At the DFT-r2SCAN level, Ge2SiO6 (space group No. 14) shows a volume of 9 Å³/atom.
At the DFT-HSE06 level, Ca2BeN2 (space group Ibam) shows a calculated band gap of 2.8 eV.
At the DFT-r2SCAN level, Cs2TcO3F3 (space group No. 160) shows a formation energy of -2.3 eV/atom.
According to DFT-r2SCAN, RbZn2VMoO8 (space group R3) has a density of 4.23 g/cm³, an energy above competing phases of 15 meV/atom and a cohesive energy of 4.97 eV/atom.
At the DFT-r2SCAN level, cubic CsPbCl3 (space group Pm-3m) shows a volume of 37 Å³/atom. Measurements on it find a volume of 35.22 Å³/atom (diffraction).
According to r2SCANh, BiNb3O10 (space group P-1) has a magnetic moment of 0.0 μB/atom.
At the DFT-PBEsol level, calcite-type ScBO3 (space group R-3c) shows a calculated least direct gap of 4.27 eV.
At the DFT-r2SCAN level, Zr6GeSi (2 1 0) (space group No. 81) shows a work function of 3.6 eV.
According to DFT-HSE06, In4Ga4(TeO6)3(AsO4)2 (space group No. 148) has a calculated band gap of 1.3 eV.
According to r2SCAN+rVV10, Cu3OCl (space group No. 198) has a density of 5.40 g/cm³, an energy above competing phases of 265 meV/atom and a cohesive energy of 3.62 eV/atom.
At the r2SCANh level, Li24Zr15N28 (space group No. 143) shows a calculated band gap of 2.2 eV.
According to DFT-r2SCAN, La3MgRu9Rh6InAs48 (space group No. 148) has a volume of 19 Å³/atom.